According to PBEsol, GeSi2 (space group #8) has an a-axis length of 6.741 Å, a b lattice parameter of 11.68 Å, a c of 6.738 Å and a lattice parameter β (conventional cell) of 109.5 deg.

In the lab, SiO2 (C2221) shows a = 5.034, b = 8.755, c = 8.212 Å (diffraction, on the paper's own axes) and a density of 2.26 g/cm³ (α-tridymite). At the PBEsol level, orthorhombic tridymite (silica) (space group #20) shows an a-axis length of 4.971 Å, a b lattice parameter of 8.842 Å, a c of 8.325 Å, a calculated density of 2.181 g/cm^3, a mean nearest-neighbor separation of 1.625 Å and a minimum nearest-neighbour distance of 1.619 Å.

According to PBE, zinc tin arsenide (space group #156) has an a-axis length of 4.196 Å and a c of 6.909 Å.

According to PBE, substitutional Pb on the Ti site (Pb_Ti) in ordered TiSe0.5S0.5 (space group #44) (site fraction 1/16) has an a-axis length of 3.390 Å, a b lattice parameter of 6.752 Å, a c of 5.870 Å, an average bond length at the dopant site (6 nearest neighbors) of 2.787 Å and a per-atom volume change ΔV/V_0 of 4.522 %.

As measured, CsI (Fm-3m) has a = 7.66 Å (β, rock-salt). As measured, CsI (Pm-3m) has a density of 4.51 g/cm³ (298 K, unactivated). At the PBEsol level, NaCl-type cesium iodide shows an a-axis length of 7.646 Å, a calculated density of 3.861 g/cm^3, a mean nearest-neighbor separation of 3.823 Å and a minimum nearest-neighbour distance of 3.823 Å.

According to PBEsol, P substituting for As in MoAs (space group I41md) (under +0.5% of biaxial strain in the (001) plane, 10% P) has an a-axis length of 3.343 Å, a c of 11.33 Å, an average bond length at the dopant site (6 nearest neighbors) of 2.459 Å and a per-atom volume change ΔV/V_0 of -0.952 %.

At the LDA level, substitutional Mn on the Fe site (Mn_Fe) (4-fold site) in Fe5B2Si (space group #140) (10% Mn-doped) shows an a-axis length of 5.419 Å, a c of 9.828 Å, an average bond length at the dopant site (4 nearest neighbors) of 2.161 Å and a per-atom volume change ΔV/V_0 of -0.333 %.

At the PBE level, substitutional S on the N site (S_N) (next to 3 Si) in ordered Ge1.5Si1.5N4 (space group #146) (site fraction 1/16) shows an a-axis length of 9.670 Å, a c of 5.840 Å, an average bond length at the dopant site (3 nearest neighbors) of 2.213 Å and a per-atom volume change ΔV/V_0 of 5.742 %.